Computed values

PBEsol gives zinc blende ZnS (F$\bar{4}$3m, #216) (under +0.75% shear between [001] and [110]) (remark: without LO-TO splitting) a maximum zone-center phonon frequency (no LO-TO splitting) of 281 cm-1. As measured, unstrained ZnS (F-43m) has a highest zone-centre phonon of 277 cm⁻¹ (Raman scattering at room temperature).
rigid-ion Morse (force field) predicts that Mg$_2$ZnO$_3$ (P$\bar{3}$m1, #164) (+1.6% uniaxial strain parallel to [1$\bar{1}$00]) has a cell volume per atom of 9.4 Å³/atom.
MACE-MPA-0+D3(BJ) (machine-learned potential) predicts that ordered W$_{0.5}$Mo$_{0.5}$Se$_2$ (Pmmn, #59) (-0.5% uniaxial strain parallel to [010]) has an elastic strain energy of 0.124 meV per atom and a uniaxial stress (tension positive) of -0.384 GPa.
rev-vdW-DF2 predicts that CuSn$_3$O$_4$ (P4mm, #99) (ε$_{biax}$ = +4.5% in the (100) plane) has a length of lattice vector c of 9.472 angstrom, a mass density of 5.664 g/cm^3, an average nearest-neighbor distance ⟨d$_{NN}$⟩ of 2.125 angstrom, a shortest Cu–neighbor distance in the first coordination shell of 1.906 angstrom, a first-shell Cu bond distance (max.) of 2.029 angstrom and an out-of-plane strain normal to (100) of -3.072 %.
PET-OMat-S+D3(BJ) (machine-learned potential) predicts that SiSe$_2$ (P3$_1$21, #152) has a cell volume per atom of 24.5 Å³/atom. As measured, SiSe2 (Ibam) has a volume of 28.28 Å³/atom (diffraction).
PBE predicts that delafossite PdCoO$_2$ (P = 3 GPa) has a lattice constant a of 2.844 angstrom, a length of lattice vector c of 17.79 angstrom, a mass density of 7.893 g/cm^3, an average nearest-neighbor distance ⟨d$_{NN}$⟩ of 1.928 angstrom, a shortest O–neighbor distance in the first coordination shell of 1.903 angstrom and a first-shell O bond distance (max.) of 2.001 angstrom. When PdCoO2 (delafossite 3R, R-3m) at ambient pressure is measured, a = 2.831, c = 17.746 Å (hexagonal setting, powder X-ray diffraction).
r2SCAN predicts that SnGeTe4 (Cmc21) (+0.75% biaxial strain in the (010) plane) has a DOS near E$_F$ (about ±0.4 eV) of 0.385 states/eV per atom.
r2SCAN predicts that RuMn$_3$S$_8$ (R$\bar{3}$, #148) (remark: doubtful: it includes the strain energy of another functional's geometry) has a formation enthalpy of -0.55 eV/atom.
PBE gives CdZnSe2 (I-42d) a G$_{VRH}$ of 20.24 GPa, a Young's modulus (Voigt–Reuss–Hill average) of 53.61 GPa, an elastic constant C$_{11}$ of 68.35 GPa, an elastic constant C$_{12}$ of 42.83 GPa and an elastic constant C$_{13}$ of 42.47 GPa.
r2SCAN+rVV10 predicts that Al has a DOS near E$_F$ (about ±0.2 eV) of 0.365 states/eV per atom, an avg. Fermi velocity v$_F$ of 14.93 10⁵ m/s, a G$_{VRH}$ of 41.57 GPa, a Young's modulus (Voigt–Reuss–Hill average) of 108.7 GPa, an elastic constant C$_{11}$ of 142.2 GPa and an elastic constant C$_{12}$ of 69.84 GPa. In experiments on Al (Fm-3m), the shear modulus is 26.5 GPa (298 K), the Young's modulus is 72 GPa (fcc, 298 K), the C11 is 108 GPa (fcc) and the C12 is 61.3 GPa (fcc).
PET-MAD-S 1.6+D3(BJ) (machine-learned potential) predicts that YGaAl$_2$N$_4$ (Pmm2, #25) has a softest optical mode frequency at q = 0 (negative if unstable) of -92.45 cm-1.
MACE-MPA-0 (machine-learned potential) gives ordered Cd$_{0.5}$Zn$_{0.5}$SnO$_3$ (R3, #146) an elastic constant C$_{44}$ of 17.72 GPa, a polycrystalline Poisson's ratio ν (Hill average) of 0.374, a polycrystalline longitudinal sound velocity of 5.127 km/s, an isotropic aggregate V$_S$ of 2.302 km/s and a θ$_D$ from elastic constants of 331.7 K.